Simulation summary

formula	space group	system	method	remark	result	lab value
monoclinic WMo$_2$S$_3$Se$_3$	Cm, #8	two-dimensional (2D) nanosheet, 1L nanosheet	optB88-vdW	doubtful	VBM depth below vacuum 5.87 eV	-
monoclinic TaSnSe$_4$	P2/m, #10	-	optB88-vdW	-	formation enthalpy -0.55 eV atom⁻¹	-
Ca2Si3C	R32	B substituting for C, 1 in 4	PBE	-	density of states within about 0.4 eV of the Fermi energy 0.255 states/eV per atom	-
monoclinic NbW$_2$SiGe$_5$	Cm, #8	(010)-oriented surface, 9.3 Å thin film	PBEsol	-	density of states within about 0.2 eV of the Fermi energy 0.700 states/eV per atom	-
rhombohedral In$_2$TeSe	R3m, #160	two-dimensional (2D) nanosheet, 1L nanosheet	revPBE+D3	-	theoretical minimum direct band gap 1.285 eV	-
fluorite-type nickel disilicide	-	(111)-oriented surface, 12.6 Å thin film	PBEsol	-	density of states within about 0.2 eV of the Fermi energy 0.318 states/eV per atom	-
GeSb2STe3	R3m	Bi substituting for Ge, 1 in 4	SevenNet-0 (machine-learned potential)	doubtful: it includes the strain energy of another functional's geometry	substitution energy E$_{sub}$ -0.19 eV	-
wolfram (W)	-	$\mathrm{Mo_{W}}$, site fraction 1/32	SevenNet-l3i5 (machine-learned potential)	-	substitution energy E$_{sub}$ -0.09 eV	-
tetragonal TiWCr$_2$C$_2$	P4mm, #99	(110)-oriented surface, 4.3 Å thin film	PBEsol	doubtful	density of states within about 0.2 eV of the Fermi energy 0.718 states/eV per atom	-
Hf$_2$SSe$_2$Te	-	two-dimensional (2D) nanosheet	PBEsol	-	density of states within about 0.4 eV of the Fermi energy 0.204 states/eV per atom	-
orthorhombic Pt$_2$GeSi	Pmma, #51	-	LDA	doubtful: it includes the strain energy of another functional's geometry	formation enthalpy -0.53 eV atom⁻¹	-
rhombohedral elemental magnesium (Mg)	R-3m, #166	(0001)-oriented surface, 13.1 Å thin film	PBE	-	surface energy per unit area 0.55 J/m^2	Mg (P63/mmc): mean surface energy = 0.79 J/m²
GaNbS2Se2	Pm	sheet, 2 layers	r2SCAN+D3(BJ)	doubtful	VBM depth below vacuum 5.46 eV	-
monoclinic TlAlPAs	Pm, #6	(010)-oriented surface, 10.4 Å thin film	PET-OMat-S (machine-learned potential)	-	surface energy per unit area 0.42 J/m^2	-
rhombohedral GaAlSb$_2$	R3m, #160	(11-20)-oriented surface, 11.0 Å thin film	PBEsol+D3	-	theoretical minimum direct band gap 0.650 eV	-
Ruddlesden-Popper dibarium stannate	-	-	PET-OMAD-S (machine-learned potential)	-	cell volume per atom 16.3 Å3/atom	volume = 16.17 Å³/atom (diffraction)
W3Se5S	-	Br substituting for Se (site 2 of 3) in a sheet, 1 in 20	PBEsol	-	a-axis lattice constant 5.614 angstrom; vertical distance between the top and bottom atoms 3.546 angstrom; average distance from the impurity site to the 3 nearest atoms 2.619 angstrom; per-atom area change ΔA/A$_0$ -0.422 %	-
trigonal Zr$_2$TiN$_3$	P-3m1, #164	-	PBEsol	-	a-axis lattice constant 3.150 angstrom; lattice parameter c 7.675 angstrom	-
In2GaAl2P5	Cm	neutral Al vacancy (site 2 of 2), 30-atom cell, from the pure elements	PBEsol	doubtful	E$_{form}$ 4.90 eV	-
monoclinic silicon(IV) oxide (SiO$_2$)	Cc, #9	(010)-oriented surface, 8.7 Å thin film	Vashishta (force field)	-	surface energy per unit area 0.21 J/m^2	SiO2 (amorphous): mean surface energy = 0.259 J/m² (296 K, surface enthalpy, dried precipitated silica gel, heat of solution calorimetry)
tetragonal YB$_2$C$_2$	P4/mbm, #127	(101)-oriented surface, 10.2 Å thin film	PBEsol	-	mean nearest-neighbor separation 1.708 angstrom; slab thickness d between the centres of the outermost atoms 9.274 angstrom; separation of the closest pair of atoms 1.500 angstrom	-
monoclinic WMoS$_2$Se$_2$	Cm, #8	two-dimensional (2D) nanosheet, 1L nanosheet	GLLB-SC	-	reciprocal of the direction-averaged inverse hole effective mass 0.521 m₀	-
Ta2Nb3Mo	P-3m1	-	rSCAN	-	density of states within about 0.4 eV of the Fermi energy 1.038 states/eV per atom	-
monoclinic Ge$_7$C	Cm, #8	$\mathrm{Al_{Ge}}$ (site 6 of 7), x_Al = 7.14%	GFN1-xTB (tight binding)	doubtful: it relaxed to a cell whose proportions differ from the given one's by over 8%	density of states within about 0.4 eV of the Fermi energy 0.263 states/eV per atom	-